1. TiSi2O6 [C2], ε_biax = -2% in the (001) plane: rigid-ion Morse (force field) E(ε) − E(0) 2.492 meV per atom, average in-plane stress (tensile positive) -1.430 GPa
2. Pb2HfSnO6 [P4mm]: DFT (PBEsol) electron effective mass 0.35 m0
3. ordered Sn0.5Si0.125Ge0.375 [Pm]: DFT (PBE) volume 29.9 A^3/atom
4. BiMn2SbO6 [R3]: DFT (PBEsol) unit-cell parameter a 5.519 Å, lattice constant c 13.72 Å, volumetric mass density 7.387 g/cm3, mean nearest-neighbour distance 2.017 Å, minimum first-shell coordination distance d_min of O 1.942 Å, d_max from O to its first coordination shell 2.143 Å
5. KScZr2O6 [P4/mmm]: r2SCAN meta-GGA formation enthalpy -3.12 eV atom⁻¹
6. Sr2PbO4 [Pbam]: r2SCAN meta-GGA volume 15.8 A^3/atom [measured: volume = 15.47 Å³/atom (diffraction)]
7. Al3As2Sb [I-4m2], +2% biaxial strain in the (001) plane, other dimensions held: DFT (PBE) theoretical bandgap energy 0.94 eV
8. Cd2FeNi3O8 [R-3m]: r2SCAN meta-GGA largest local spin magnetic moment μ_spin 3.920 μB
9. VPdTe2S2 [P2/m]: r2SCAN meta-GGA mean V-site bond distance (CN = 6) 2.575 Å
10. WC-type VN [P-6m2]: DFT-LDA (remark: doubtful) D(E) averaged from about 0.2 eV below to about 0.2 eV above EF 0.161 states/eV per atom
11. ordered Si0.5Ge0.5 [P-3m1], ε_biax = +2.4% in the (0001) plane: DFT (PBEsol) E(ε) − E(0) 14.44 meV per atom, average in-plane stress (tensile positive) 4.277 GPa
12. NbTi2Mo3N6 [P3m1]: r2SCAN meta-GGA formation enthalpy -0.94 eV atom⁻¹
13. LaGaO3 [Imma]: DFT (PBE) E − E(R-3c) -0.61 meV per atom
14. AlCl3 [C2/m]: LDA (VWN) theoretical bandgap energy 4.88 eV
15. trirutile-type NiTa2O6, opposite spins on successive (001) layers: PBEsol+U largest local spin magnetic moment μ_spin 1.714 μB, total energy minus that of the run with ferromagnetic starting moments -0.19 meV per Ni atom [measured: NiTa2O6 (P42/mnm): ordered moment = 1.6 μB (for Ni, 1.5 K, neutron powder diffraction)]
16. Ti4Ni7Ge6 [Im-3m]: DFT (PBEsol) largest local spin magnetic moment μ_spin 0.001 μB
17. 2H-GaSb: DFT (PBE) volumetric mass density 5.300 g/cm3, mean nearest-neighbour distance 2.688 Å, unit-cell parameter a 4.381 Å, lattice constant c 7.220 Å, mean Ga-site bond distance (CN = 4) 2.691 Å [measured: GaSb (zincblende, F-43m): density = 5.62 g/cm³]
18. PdPtNi6 [P4/mmm]: DFT (PBE) net magnetic moment μ 0.60 Bohr magnetons per atom
19. Ag2CoF4 [Pbam]: PBE+U net magnetic moment μ 0.43 Bohr magnetons per atom
20. TiSiO4 [F-43m], keeping the SnSiO4 lattice: MACE-MPA-0 (machine-learned potential) longitudinal sound speed in the polycrystalline material 7.965 km s⁻¹, polycrystalline shear wave velocity 4.130 km s⁻¹, Debye temperature derived from elastic moduli 484.4 K
21. Mn2P2S3Se3 [R3]: rev-vdW-DF2 volume 21.4 A^3/atom
22. ZrPtGe [F-43m], at 4 GPa: DFT-LDA theoretical bandgap energy 1.30 eV
23. Ge3N4 [I-43d], ε_biax = -0.75% in the (111) plane: PET-OMAD-S (machine-learned potential) volume 11.2 A^3/atom
24. CdSnS2 [R3m], +1.5% uniaxial strain along [1-100]: DFT-LDA harmonic average of the effective mass of holes over crystal directions 0.221 m0, E(ε) − E(0) 0.629 meV per atom, uniaxial stress (+ tensile, − compressive) 0.530 GPa
25. Ca6Sb3Br2Cl [P31m]: r2SCAN meta-GGA (remark: doubtful) harmonic average of the effective mass of holes over crystal directions 0.832 m0
26. ScInO3 [R3c], biaxially strained by +1% in the (10-10) plane, cell otherwise fixed: HSEsol theoretical minimum vertical band gap 4.204 eV
27. InTeI, 2D sheet, uniaxial strain of +0.75% parallel to the shortest primitive vector: HSE06@PBE electron affinity 4.02 eV
28. ordered W0.5Mo0.5Si2 [C2/m]: DFT (PBEsol) (remark: doubtful: the average over energy may be far from the value at the Fermi level itself, and can even change the other way) D(E) averaged from about 0.2 eV below to about 0.2 eV above EF 0.086 states/eV per atom
29. In2GaAs3 [I-4m2], ε_biax = -1.6% in the (001) plane: PET-OMat-S (machine-learned potential) E(ε) − E(0) 3.456 meV per atom, average in-plane stress (tensile positive) -1.269 GPa
30. SrCaHf2O6 [I-42m], ε_biax = -1.2% in the (001) plane: DFT-LDA volume 12.5 A^3/atom
31. LaBi2FeO6 [R3]: DFT (PBE) (remark: doubtful) electron effective mass 3.70 m0
32. ordered Ge0.5Si0.5O2 [R-3m]: HSE06@PBE theoretical bandgap energy 5.62 eV